zinc-blende mercury(II) telluride, +1% axial strain in the [111] direction / LDA / mean atomic volume: 33 A^3/atom; vs experiment: unstrained HgTe (F-43m): volume 33.50 Å³/atom (diffraction)
Pd₅Zn₂Cu (I4/mmm) / PBEsol / mean atomic volume: 14 A^3/atom
RhAl (rhodium aluminide) (P4mm) / PET-OMat-S (machine-learned potential) / mean atomic volume: 14 A^3/atom
CaMgIn (P4/nmm), pressurized to 2 GPa / PBEsol / mean atomic volume: 26 A^3/atom
BaSeO₄ (barium selenate) (I4₁/amd) / mBEEF / mean atomic volume: 18 A^3/atom; vs experiment: BaSeO4 (Pnma): volume 15.65 Å³/atom (diffraction)
B2CO (I-42d) / PBEsol / mean atomic volume: 6 A^3/atom
La₃CoSn (Pm3̄m), +0.8% biaxial strain parallel to (111) / r2SCAN / mean atomic volume: 30 A^3/atom
TaMnIrNi (Pmmm) / PBEsol / mean atomic volume: 13 A^3/atom
Sr₂CuZn (R3m) / r2SCAN+SOC / mean atomic volume: 33 A^3/atom
PdNiSn₄ (P4/mmm) / r2SCAN+rVV10 / mean atomic volume: 21 A^3/atom
ferroelectric LiNbO3 (R3c) / PET-OMat-S (machine-learned potential) / mean atomic volume: 11 A^3/atom; vs experiment: volume 10.62 Å³/atom (diffraction)
Cd₃Hg₂ZnS₆ (P3m1) / r2SCAN / mean atomic volume: 25 A^3/atom
Cd₂Zn₄S₅Se (R3m) / LDA / mean atomic volume: 21 A^3/atom
Hf₃SSe₂Te₃ (P3m1), -3% biaxial strain parallel to (0001) / HSE06+D3(BJ) / mean atomic volume: 24 A^3/atom
AgMnInTe₃ (P1), -1.5% biaxial strain parallel to (100) / r2SCAN / mean atomic volume: 33 A^3/atom
Zr₂InC (R3m) / HSE06 / mean atomic volume: 18 A^3/atom
ZrHfN2 (Pmmn) / LDA / mean atomic volume: 11 A^3/atom
In2Al2As3P (Pmm2) / r2SCAN / mean atomic volume: 25 A^3/atom
Pd₂AuIn (P4/mmm) / rev-vdW-DF2 / mean atomic volume: 17 A^3/atom
TaO2F (Imma) / PBEsol / mean atomic volume: 15 A^3/atom
TiZn (P4/mmm) / HSE06 / mean atomic volume: 16 A^3/atom
Y₆InBiO₂ (Fm3̄m) / MS-B86bl / mean atomic volume: 22 A^3/atom
V4AgCuC2 (P-6m2) / r2SCAN / mean atomic volume: 12 A^3/atom
Nb3Ge (Pm-3m) / PET-MAD-S 1.6 (machine-learned potential) / mean atomic volume: 17 A^3/atom; vs experiment: Nb3Ge (Pm-3n): volume 17.25 Å³/atom (diffraction)
wurtzite aluminium nitride, -2.4% biaxial strain parallel to (112̄0) / r2SCAN / mean atomic volume: 10 A^3/atom; vs experiment: unstrained AlN (P63mc): volume 10.43 Å³/atom (diffraction)
4H-Ag (P63/mmc), -1% biaxial strain in the (0001) plane / optB88-vdW / mean atomic volume: 17 A^3/atom; vs experiment: unstrained Ag (P63/mmc): volume 18.04 Å³/atom (diffraction)
CaTiF₆ (calcium fluorotitanate) (Fm3̄m), -1% axial strain in the [110] direction / r2SCAN / mean atomic volume: 17 A^3/atom; vs experiment: unstrained CaTiF6 (R-3m): volume 16.99 Å³/atom (diffraction)
HfTe (P-6m2) / PBEsol / mean atomic volume: 23 A^3/atom
CaCo₂BP (I4mm) / r2SCAN+rVV10 / mean atomic volume: 13 A^3/atom
Li₂HfBr₆ (P3̄1m) / r2SCAN+rVV10 / mean atomic volume: 26 A^3/atom
α-oxygen, pressurized to 3 GPa / r2SCAN+D3(BJ) / mean atomic volume: 13 A^3/atom
Mg4ZnO5 (I4/m) / r2SCAN / mean atomic volume: 9 A^3/atom